Calculated properties

We ran MACE-MPA-0 (machine-learned potential) on GeSi3O8 [R3m, No. 160] and found that its volume is 18.2 Å³/atom.
When simple cubic Sb is calculated with LAK, the volume is 31.5 Å³/atom. Experiment gives Sb (Pm-3m) a volume of 31.55 Å³/atom (diffraction).
When InAl4P5 [R3m] is calculated with DFT (PBE), the volume is 21.9 Å³/atom.
When Fe3Sn [P63/mmc, No. 194] (alternating spin-up and spin-down (0001) planes) is calculated with BLYP, the volume is 14.8 Å³/atom. In the lab, Fe3Sn (P63/mmc) shows a volume of 13.98 Å³/atom (diffraction).
We ran GFN1-xTB (tight binding) on W3ReS4Se4 [P3m1] (remark: doubtful: it relaxed to a cell whose proportions differ from the given one's by over 8%) and found that its volume is 18.0 Å³/atom.
When CuIr3Ni2 [P3m1] is calculated with RPBE, the volume is 13.5 Å³/atom.
We ran MACE-MPA-0 (machine-learned potential) on Li2MgC2O6 [R-3, No. 148] and found that its volume is 9.6 Å³/atom.
When Sn5Ge6Si3 [R3m, No. 160] is calculated with PET-OMat-S+D3(BJ) (machine-learned potential), the volume is 26.5 Å³/atom.
We ran DFT (r2SCAN) on ZnTe [F-43m, No. 216] (+3% [110] uniaxial strain) and found that its volume is 28.7 Å³/atom. Measurements on unstrained ZnTe (F-43m) find a volume of 28.08 Å³/atom (diffraction).
We ran PET-OMAD-S (machine-learned potential) on In4PAs2Sb [Pmm2, No. 25] and found that its volume is 28.9 Å³/atom.
When AsPTe3 [C2/m] is calculated with PET-OMAD-S+D3(BJ) (machine-learned potential), the volume is 24.5 Å³/atom.
When CrNiTe2 [P-3m1] (+3% uniaxial strain along [11-20]) is calculated with DFT (PBE), the volume is 20.9 Å³/atom.
We ran DFT (PBE) on NaLaZr2O6 [I-42m] (-1.5% biaxial strain in the (001) plane) and found that its volume is 13.5 Å³/atom.
We ran DFT (LDA) on hexagonal BN and found that its volume is 8.7 Å³/atom. As measured, it has a volume of 9.04 Å³/atom (diffraction).
When InGaAsSb [Pmm2, No. 25] is calculated with PET-MAD-S 1.6 (machine-learned potential), the volume is 28.6 Å³/atom.
When ScAl2GaO6 [R3, No. 146] is calculated with DFT (PBEsol), the volume is 9.6 Å³/atom.